rock-salt RbI (space group Fm-3m) by LDA => ε$_{inf}$ 3.04 [expt.: electronic permittivity 2.6]
rock-salt rubidium bromide (space group #225) by r2SCAN0 => ε$_{inf}$ 2.34 [expt.: electronic permittivity 2.33 (NaCl structure, square of refractive index)]
zinc-blende gallium phosphide (space group #216) by B3LYP => ε$_{inf}$ 9.19 [expt.: electronic permittivity 9.11 (cubic)]
wolframite-type manganese molybdate, at the r²SCAN equilibrium geometry by HSE06 (remark: on the structure from r²SCAN) => ε$_{inf}$ 6.14
layered perovskite strontium pyroniobate (space group #36), lattice parameters and atomic positions from r2SCAN+rVV10 by r²SCAN => ε$_{inf}$ 4.38
c-boron nitride by revPBE => ε$_{inf}$ 4.63 [expt.: electronic permittivity 4.5]
wurtzite ZnO (space group P63mc) by r2SCAN0 => ε$_{inf}$ 3.53 [expt.: electronic permittivity 3.7]
NaBrO₃ (space group P2₁3) by PBE => ε$_{inf}$ 2.70
monoclinic lanthanum phosphate by r²SCAN => ε$_{inf}$ 3.35
rock-salt BaSe (space group Fm-3m), on the r2SCAN+rVV10 structure by PBEsol (remark: on the structure from r²SCAN+rVV10) => ε$_{inf}$ 5.41 [expt.: electronic permittivity 4.9 (rock-salt)]
rock-salt barium sulfide by RPBE => ε$_{inf}$ 4.55 [expt.: electronic permittivity 4.5 (rock-salt)]
SmPO4 (space group P21/c), on the r2SCAN+rVV10 structure by r²SCAN => ε$_{inf}$ 3.32